Computed values

PBEsol run on LaAgOSe (P4/nmm) finished: energy of formation = -2.03 eV per atom
RPA@r2SCAN run on trigonal Ba₂SrBi₂ (P3̄m1) finished: energy of formation = -1.06 eV per atom
r2SCAN+SOC run on rhombohedral BeHg₃TeS₃ (R3m) finished: energy of formation = -0.39 eV per atom
r2SCAN+SOC run on rhombohedral AgCu (R3̄m) finished: energy of formation = 0.15 eV per atom
PBEsol run on Ni3WB4 (Cm) finished: energy of formation = -0.23 eV per atom
r2SCAN+SOC run on orthorhombic BeZn₄Se₃Te₂ (Imm2) finished: energy of formation = -0.69 eV per atom
PBEsol run on orthorhombic Nb₃Mo₅ (Cmmm) finished: energy of formation = -0.11 eV per atom
WC run on rhombohedral Mg₂AuN (R3̄m) finished: energy of formation = -0.70 eV per atom
LDA run on hexagonal HgMoN₂ (P6₃mc) (remark: doubtful: it includes the strain energy of another functional's geometry) finished: energy of formation = -0.25 eV per atom
LDA run on cubic YAlF₆ (Fm3̄m) finished: energy of formation = -4.09 eV per atom
optB88-vdW run on Pb2SiGe3 (P3m1) finished: energy of formation = 0.26 eV per atom
PBEsol run on Rb2KTlI4 (P2/m) finished: energy of formation = -1.41 eV per atom
r²SCAN run on hexagonal Zr₄SbC₂As (P6̄m2) finished: energy of formation = -1.06 eV per atom
PBEsol run on YCuOS (P4/nmm) finished: energy of formation = -2.12 eV per atom
HSE06 run on orthorhombic IrPt₂Fe (Pmmm) (remark: not the ground state; doubtful) finished: energy of formation = -0.23 eV per atom
r²SCAN run on tetragonal Pb₆HgSe₇ (I4/mmm) finished: energy of formation = -0.59 eV per atom
PET-MAD-S 1.6 (machine-learned potential) run on ScAg2Ga2 (I4/mmm) finished: energy of formation = -0.28 eV per atom
optB88-vdW run on CsAuPbTe2 (Cmme) finished: energy of formation = -0.57 eV per atom
optB86b-vdW run on trigonal In₂GaTe₃ (P3̄m1) (remark: doubtful: it includes the strain energy of another functional's geometry) finished: energy of formation = -0.27 eV per atom
PBEsol+D3 run on alpha-cristobalite SiO2 (P41212) finished: energy of formation = -2.76 eV per atom [observed: formation enthalpy -908.3 kJ/mol (298 K)]
WC run on monoclinic TaNb₃B₂C₂ (Cm) (remark: doubtful: it includes the strain energy of another functional's geometry) finished: energy of formation = -0.40 eV per atom
r²SCAN run on rhombohedral Mg₃InGaO₆ (R3m) finished: energy of formation = -2.48 eV per atom
PET-OMAD-S (machine-learned potential) run on orthorhombic Y₂Si₃ (Fdd2) finished: energy of formation = -0.72 eV per atom
r²SCAN run on tetragonal Cu₈Ga (I4/mmm) finished: energy of formation = -0.05 eV per atom